formula; symmetry; case; theory; remark; result; expt.
alpha-W; -; -; EAM (force field); -; "G_Hill 158.5 GPa; Young's modulus (Voigt–Reuss–Hill average) 405.9 GPa; elastic stiffness c11 514.8 GPa; elastic stiffness c12 204.8 GPa; elastic stiffness c44 160.9 GPa; νH 0.280"; shear modulus = 150 GPa (soft), Young's modulus = 406 GPa (wire), C11 = 522.7 GPa (single crystal, 298 K, ultrasonic pulse superposition), C12 = 204.5 GPa (single crystal, 298 K), C44 = 160.6 GPa (single crystal), Poisson's ratio = 0.27 (polycrystal, 298 K, typical value, isotropic)
SnGe; F-43m; -; PBE; -; "G_Hill 29.47 GPa; Young's modulus (Voigt–Reuss–Hill average) 72.94 GPa; elastic stiffness c11 74.62 GPa; elastic stiffness c12 32.15 GPa; elastic stiffness c44 36.71 GPa"; -
HfTaC2; P4/mmm; -; PET-OMAD-S (machine-learned potential); -; "G_Hill 168.0 GPa; Young's modulus (Voigt–Reuss–Hill average) 416.8 GPa; elastic stiffness c11 476.5 GPa; elastic stiffness c12 224.4 GPa; elastic stiffness c13 95.38 GPa; elastic stiffness c33 624.6 GPa"; HfTaC2 (alloy, Fm-3m): Young's modulus = 523.8 GPa
hexagonal-diamond Ge; P63/mmc; -; PBE; doubtful; "G_Hill 44.00 GPa; Young's modulus (Voigt–Reuss–Hill average) 106.2 GPa; elastic stiffness c11 124.8 GPa; elastic stiffness c12 29.36 GPa; elastic stiffness c13 23.03 GPa; elastic stiffness c33 143.7 GPa"; "Ge (Fd-3m): Young's modulus = 129 GPa; Ge (cubic, Fd-3m): shear modulus = 53.82 GPa (298 K)"
ordered Mg0.2Zn0.8O; #82; -; MACE-MPA-0 (machine-learned potential); -; "G_Hill 42.35 GPa; Young's modulus (Voigt–Reuss–Hill average) 114.3 GPa; elastic stiffness c11 171.3 GPa; elastic stiffness c12 96.05 GPa; elastic stiffness c13 112.1 GPa; elastic stiffness c33 155.6 GPa"; -
B2 TiRu; -; -; PET-OMat-S (machine-learned potential); -; "G_Hill 108.5 GPa; Young's modulus (Voigt–Reuss–Hill average) 276.9 GPa; elastic stiffness c11 400.7 GPa; elastic stiffness c12 109.2 GPa; elastic stiffness c44 88.89 GPa; νH 0.276"; -
ZnSnAs2; #156; -; PET-OMat-S (machine-learned potential); -; "G_Hill 25.32 GPa; Young's modulus (Voigt–Reuss–Hill average) 64.93 GPa; elastic stiffness c11 93.18 GPa; elastic stiffness c12 42.46 GPa; elastic stiffness c13 19.69 GPa; elastic stiffness c33 98.36 GPa"; ZnSnAs2 (I-42d): Young's modulus = 98 GPa
simple cubic Si; -; pressurized to 10 GPa; PET-OMAD-S (machine-learned potential); -; "G_Hill 41.68 GPa; Young's modulus (Voigt–Reuss–Hill average) 114.1 GPa; elastic stiffness c11 339.0 GPa; elastic stiffness c12 48.46 GPa; elastic stiffness c44 11.56 GPa"; Si (Fd-3m) at ambient pressure: shear modulus = 66.2 GPa, Young's modulus = 161 GPa (polycrystal, polysilicon)
Ruddlesden-Popper Sr2ZrO4; #139; pressurized to 4 GPa; PBE; -; "G_Hill 71.33 GPa; Young's modulus (Voigt–Reuss–Hill average) 182.1 GPa; elastic stiffness c11 271.2 GPa; elastic stiffness c12 54.08 GPa; elastic stiffness c13 80.50 GPa"; -
Ga4Al2N5Sb; Pm; -; PBEsol; -; "G_Hill 67.41 GPa; Young's modulus (Voigt–Reuss–Hill average) 170.6 GPa"; -
InBAsSb; P3m1; -; PBE+D3; doubtful; "G_Hill 37.99 GPa; Young's modulus (Voigt–Reuss–Hill average) 95.69 GPa; elastic stiffness c11 115.0 GPa; elastic stiffness c12 39.97 GPa; elastic stiffness c13 29.69 GPa; elastic stiffness c33 174.3 GPa"; -
rutile TiO2; -; -; PBE; -; "G_Hill 107.4 GPa; Young's modulus (Voigt–Reuss–Hill average) 275.4 GPa; elastic stiffness c11 255.5 GPa; elastic stiffness c12 175.1 GPa; elastic stiffness c13 151.9 GPa"; shear modulus = 111.5 GPa (rutile, polycrystal, 298 K), Young's modulus = 283 GPa (rutile, ceramic), C11 = 271.43 GPa (rutile, single crystal, 298 K), C12 = 177.96 GPa (rutile, single crystal, 298 K), C13 = 149 GPa (rutile, single crystal, 293 K)
ordered Mg0.5Cd0.5S; #122; -; SevenNet-l3i5+D3(BJ) (machine-learned potential); -; "G_Hill 14.85 GPa; Young's modulus (Voigt–Reuss–Hill average) 41.03 GPa; elastic stiffness c11 68.12 GPa; elastic stiffness c12 51.87 GPa; elastic stiffness c13 51.94 GPa; elastic stiffness c33 70.28 GPa"; -
TiNbCu4; #216; -; MACE-MPA-0 (machine-learned potential); -; "G_Hill 56.55 GPa; Young's modulus (Voigt–Reuss–Hill average) 150.2 GPa; elastic stiffness c11 218.2 GPa; elastic stiffness c12 109.1 GPa; elastic stiffness c44 57.92 GPa"; -
ordered MnRhSb0.5As1.5; #6; -; MACE-MPA-0 (machine-learned potential); -; "G_Hill 47.74 GPa; Young's modulus (Voigt–Reuss–Hill average) 115.4 GPa; frequency of the highest optical mode at Γ in the computed cell 243.1 cm-1"; -
TiWCu2; #123; -; MACE-MPA-0 (machine-learned potential); -; "G_Hill 56.87 GPa; Young's modulus (Voigt–Reuss–Hill average) 151.6 GPa; elastic stiffness c11 254.6 GPa; elastic stiffness c12 127.1 GPa; elastic stiffness c13 120.2 GPa; elastic stiffness c33 159.7 GPa"; -
Na3Sb; #194; lattice fixed to that of Na3As; LDA; -; "G_Hill 20.39 GPa; Young's modulus (Voigt–Reuss–Hill average) 52.83 GPa; elastic stiffness c11 84.81 GPa; elastic stiffness c12 35.41 GPa; elastic stiffness c13 15.07 GPa"; -
TiV2TaO8; #6; -; MACE-MPA-0 (machine-learned potential); -; "G_Hill 35.99 GPa; Young's modulus (Voigt–Reuss–Hill average) 100.7 GPa"; -
Sr3SSe2; P-6m2; on the lattice of Ca3SSe2; PET-OMat-S+D3(BJ) (machine-learned potential); -; "G_Hill 34.57 GPa; Young's modulus (Voigt–Reuss–Hill average) 92.16 GPa; elastic stiffness c11 117.0 GPa; elastic stiffness c12 79.19 GPa; elastic stiffness c13 72.27 GPa; elastic stiffness c33 148.7 GPa"; -
Si2CO6; #5; -; MACE-MPA-0 (machine-learned potential); -; "G_Hill 68.36 GPa; Young's modulus (Voigt–Reuss–Hill average) 163.5 GPa; νH 0.196; speed of sound (longitudinal, polycrystalline) 8.000 km s⁻¹; transverse acoustic velocity vT in polycrystalline form 4.919 km s⁻¹; ΘD (elastic) 732.9 K"; -
ThIn4C4; #87; -; PET-OMat-S (machine-learned potential); -; "G_Hill 40.69 GPa; Young's modulus (Voigt–Reuss–Hill average) 108.7 GPa; elastic stiffness c11 180.1 GPa; elastic stiffness c12 108.2 GPa; elastic stiffness c13 37.03 GPa; elastic stiffness c33 266.8 GPa"; -
ordered WVGe1.5Si2.5; #6; -; SevenNet-0 (machine-learned potential); -; "G_Hill 67.74 GPa; Young's modulus (Voigt–Reuss–Hill average) 181.4 GPa"; -
Pt3PdSi4; #6; -; PET-OMat-S (machine-learned potential); -; "G_Hill 48.92 GPa; Young's modulus (Voigt–Reuss–Hill average) 133.7 GPa"; -
Ag; Fm-3m; -; CHGNet 0.3.0 (machine-learned potential); -; "G_Hill 16.84 GPa; Young's modulus (Voigt–Reuss–Hill average) 46.96 GPa; elastic stiffness c11 87.58 GPa; elastic stiffness c12 66.98 GPa; elastic stiffness c44 23.42 GPa; νH 0.394"; shear modulus = 30 GPa (fcc), Young's modulus = 82.7 GPa (293 K, isotropic aggregate), C11 = 124 GPa (single crystal, 300 K), C12 = 93.4 GPa (A1, single crystal, 298 K, adiabatic), C44 = 46.1 GPa (A1, single crystal, 298 K, adiabatic), Poisson's ratio = 0.367 (isotropic)